Computed values

Task: estimate the HSE06 result for the hexagonal zinc indium sulfide(0001) surface in P-3m1 (S-terminated, with In beneath, from the bulk band edges).
Answer: VBM depth below vacuum 5.23 eV

Q: What does r2SCAN+U give for the (0001) surface of PbNiF6 in R-3 (ending in half a plane of Ni over 3 F, from the bulk band edges)?
A: The VBM depth below vacuum is 9.56 eV.

Task: estimate the r2SCAN+rVV10 result for the (40-1) surface of Ag2HfTe3 in C2/m (ending in Te over half a plane of Ag and Te, from the bulk band edges).
Answer: VBM depth below vacuum 4.97 eV

Q: What does HSE06 give for the TiZrSr2O6(100) surface in I4/m (O-terminated, with O and Sr2ZrTiO2 beneath, from the bulk band edges)?
A: The VBM depth below vacuum is 7.03 eV.

When CdS (P63mc) is measured, the ionisation energy is 7.26 eV (photoemission).
Task: estimate the r2SCAN+rVV10 result for a (01-12) slab of cadmium sulfide (CdS) in R3m (terminated by half a layer of Cd, with S and S beneath, from the bulk band edges).
Answer: VBM depth below vacuum 6.40 eV

Q: What does r2SCAN give for a (110) slab of lithiowodginite (Ta3LiO8) (O-terminated, with O beneath, from the bulk band edges)?
A: The VBM depth below vacuum is 9.33 eV.

Task: estimate the HSE06 result for the (01-111) surface of LiNbO2 in R3m (ending in O over Nb, from the bulk band edges).
Answer: VBM depth below vacuum 3.53 eV

Q: What does r2SCAN give for the RhLaS3(100) surface in Pnma (terminated by half a layer of S, with La beneath, from the bulk band edges)?
A: The VBM depth below vacuum is 5.49 eV.

Q: What does HSE06 give for the ordered Hg0.5Cd0.5Se(30-1) surface in Cm (terminated by half a layer of HgCdSe2, with HgCdSe2 beneath, from the bulk band edges)?
A: The VBM depth below vacuum is 6.12 eV.

Q: What does HSE06 give for the Ga2Ca3As4(110) surface in Pnnm (As-terminated, with Ga, Ca and As beneath, from the bulk band edges)?
A: The VBM depth below vacuum is 4.78 eV.

Q: What does r2SCAN give for the Al2Si2O7(11-1) surface in C2/c (terminated by 2 O, with AlO beneath, from the bulk band edges)?
A: The VBM depth below vacuum is 8.40 eV.

Q: What does r2SCAN give for a (100) slab of magnesium boron nitride (Mg3BN3) in P4/mmm (terminated by half a layer of Mg2N, with MgBN2 beneath, from the bulk band edges)?
A: The VBM depth below vacuum is 2.93 eV.

Task: estimate the HSE06 result for a (11-1) slab of praseodymium scandium borate (PrSc3(BO3)4) in C2/c (O-terminated, with 2 O beneath, from the bulk band edges) (remark: 4f levels left out).
Answer: VBM depth below vacuum 7.83 eV

Task: estimate the r2SCAN result for the Sn9TiO20(010) surface in C2/m (terminated by 5 O, with TiSn9O10 beneath, from the bulk band edges).
Answer: VBM depth below vacuum 8.14 eV

Task: estimate the r2SCAN+rVV10 result for the GaCd2AgTe4(110) surface in I-42m (Te-terminated, with 2 Cd beneath, from the bulk band edges).
Answer: VBM depth below vacuum 5.36 eV

Q: What does r2SCAN give for the Pd3As2O8(11-1) surface in P-1 (O-terminated, with O and As beneath, from the bulk band edges)?
A: The VBM depth below vacuum is 6.57 eV.

Task: estimate the r2SCAN result for the (130) surface of LaCuZr2N4 in Cmcm (ending in half a plane of Cu over LaN, from the bulk band edges).
Answer: VBM depth below vacuum 3.25 eV

Q: What does r2SCAN+U give for the clinopyroxene MnCaSi2O6(110) surface (O-terminated, with Mn beneath, from the bulk band edges)?
A: The VBM depth below vacuum is 5.91 eV.

Q: What does r2SCAN+rVV10 give for the (331) surface of antifluorite Rb2Se in Fm-3m (ending in Rb over Se, from the bulk band edges)?
A: The VBM depth below vacuum is 3.62 eV.

As measured, GaSb (F-43m) has an ionisation energy of 4.8 eV (photoemission threshold).
Task: estimate the r2SCAN+rVV10 result for the (100) surface of zinc-blende GaSb in F-43m (ending in half a plane of Ga over Sb, from the bulk band edges).
Answer: VBM depth below vacuum 4.43 eV

Q: What does r2SCAN give for the Al2Ca3P4(10-1) surface in C2/c (Al-terminated, with CaP beneath, from the bulk band edges)?
A: The VBM depth below vacuum is 4.10 eV.

Q: What does r2SCAN give for the Mg5SrP4(10-10) surface in P-3m1 (terminated by half a layer of Mg2P2, with half a layer of Mg2P2 and SrMg beneath, from the bulk band edges)?
A: The VBM depth below vacuum is 5.21 eV.

Q: What does r2SCAN give for the Mg3PtO8B2(111) surface in C2/m (O-terminated, with half a layer of Mg2B2, 2 O, O and MgPt beneath, from the bulk band edges)?
A: The VBM depth below vacuum is 6.89 eV.

Task: estimate the r2SCAN result for the Ta2La5O12(11-2) surface in C2/m (O-terminated, with TaO4 beneath, from the bulk band edges).
Answer: VBM depth below vacuum 2.57 eV

Q: What does r2SCAN give for the cubic perovskite strontium germanate(100) surface (terminated by half a layer of SrO, with GeO2 beneath, from the bulk band edges)?
A: The VBM depth below vacuum is 5.20 eV.

Task: estimate the HSE06 result for the NiV2O6·4H2O(100) surface in C2/c (O-terminated, with VH beneath, from the bulk band edges).
Answer: VBM depth below vacuum 7.98 eV

Q: What does HSE06 give for the ordered Mg0.25Hg0.75Te(100) surface in Pmn21 (MgHgTe2-terminated, with Hg2Te2 beneath, from the bulk band edges)?
A: The VBM depth below vacuum is 5.41 eV.

Task: estimate the HSE06 result for the C8H14N2O9Sr(100) surface in C2/c (terminated by half a layer of SrO, with H beneath, from the bulk band edges).
Answer: VBM depth below vacuum 5.89 eV

Q: What does r2SCAN+U give for the (10-10) surface of MgZnMnF6 in P-31c (ending in ZnF2 (out of MgZnF4) over MgF2 (out of MgZnF4) and Mn2F4, from the bulk band edges)?
A: The VBM depth below vacuum is 6.43 eV.

Q: What does r2SCAN give for the (010) surface of CaB3O5(OH) in Pna21 (ending in OH over O, from the bulk band edges)?
A: The VBM depth below vacuum is 7.34 eV.

Task: estimate the r2SCAN result for the (110) surface of Be3N2 in Ia-3 (ending in Be2N over Be2N2, from the bulk band edges).
Answer: VBM depth below vacuum 5.37 eV

Q: What does r2SCAN give for the (1-13) surface of La4Cu6MnS10 in P-1 (ending in half a plane of S over half a plane of S and La, from the bulk band edges)?
A: The VBM depth below vacuum is 5.11 eV.